Simulation summary

When SrPtSb in I4₁md, no. 109 is calculated with r2SCAN+rVV10, the heat of formation is -1.06 eV/atom.
When GdThRu₆B₄ in Pmmm, no. 47 is calculated with DFT (LDA), the absorption length at 30.4 nm (TDDFT) is 20.6 nm, the absorption length at 58.4 nm (TDDFT) is 6.0 nm, the TD-DFT reflectivity R at λ = 30.4 nm is 1.16 % and the TD-DFT reflectivity R at λ = 58.4 nm is 19.2 %.
When Ba₄ZnSn₂WO₁₂ in P4/mmm, no. 123 is calculated with DFT (r2SCAN), the heat of formation is -2.54 eV/atom.
When SrHgO₂ in R-3m, no. 166 is calculated with G0W0 from r2SCAN (with r2SCAN's spin-orbit coupling added), the calculated lowest direct G₀W₀ quasiparticle gap including SOC is 4.82 eV and the lowest direct bandgap relative to the fundamental bandgap (one-shot GW with spin-orbit interaction) is 0.24 eV.
When Mg₂Al₂Se₅ in P-3m1, no. 164 is calculated with hybrid DFT (HSE06), the cell volume per atom is 24.4 A^3/atom.
When CuScS2 in P3m1 (temperature: 300) is calculated with self-consistent phonons (a learned potential corrected by r2SCAN, on DFT's structure as the potential relaxed it when warm), the lowest static phonon frequency in the supercell at 300 K (SCPH, r2SCAN-corrected potential) is 47 cm⁻¹, the static frequency of the softest cell-doubling mode at 300 K (SCPH, r2SCAN-corrected potential) is 47 cm⁻¹, the static frequency of the lowest-lying zone-centre optic mode at 300 K by SCPH with an interatomic potential corrected to the r2SCAN level is 90 cm⁻¹, the static ω of the lowest optical phonon at Γ (if polar, T = 300 K, SCPH, r²SCAN-corrected ML potential) is 90 cm⁻¹, the anharmonicity score σ^A at 300 K from SCPH using an r2SCAN-corrected MLIP is 0.30 and the V(300 K) from SCPH with an ML potential corrected to r²SCAN is 18.36 A^3/atom. Measurements on it find a volume of 18.40 Å³/atom (diffraction).
We ran r2SCAN, for the best-conducting or the mean polarisation on ThAl2C2 in P-3m1 and found that its lowest plasmon energy (best-conducting or mean polarization) is 1.77 eV.
We ran r2SCAN+rVV10 on Na3SrAu in Cmcm and found that its heat of formation is -0.28 eV/atom.
When NaNbN₂ in I-42d, no. 122 is calculated with hybrid DFT (HSE06), the calculated minimum vertical gap between the valence and conduction bands is 3.61 eV.
When Hf₄C₃N in Pm-3m, no. 221 is calculated with DFT (r2SCAN), the cell volume per atom is 12.3 A^3/atom.
We ran linear response in r2SCAN on L12 TiAl₃ and found that its λep is 0.33.
When Mg₂AuAl₃ in Cmcm, no. 63 is calculated with DFT (r2SCAN), the heat of formation is -0.22 eV/atom.